1. ScGaN2 [R-3m]: GGA-PBEsol calculated E_g 1.39 eV
2. rock-salt tin antimonide [No. 225], under uniaxial strain of +1% in the [111] direction: r²SCAN calculated E_g 0.00 eV; vs experiment: unstrained SnSb (alloy, R-3m): band gap 0 eV (metallic, no gap)
3. TiRuTe [No. 216], in the TiFeTe lattice: GW (G0W0 from PBE) calculated E_g 1.20 eV
4. Fe3Co2Ni7 [No. 115]: GGA-PBE calculated E_g 0.00 eV
5. hafnium zirconate [No. 65], under uniaxial strain of +0.8% in the [001] direction: GLLB-SC calculated E_g 6.76 eV
6. Ge2SeTe, isolated sheet, in-plane uniaxial ε = -2%, ⊥ shortest lattice translation: DFT-LDA calculated E_g 0.60 eV
7. GeBi2Sb2Se7 [No. 156]: DFT-LDA (remark: doubtful: the gap is so narrow that the bands may be crossed or inverted) calculated E_g 0.03 eV
8. W2C [P-31m], +3% biaxial strain in the (0001) plane: r²SCAN calculated E_g 0.00 eV; vs experiment: unstrained W2C (orthorhombic, Pbcn): band gap 0 eV (metallic, no gap)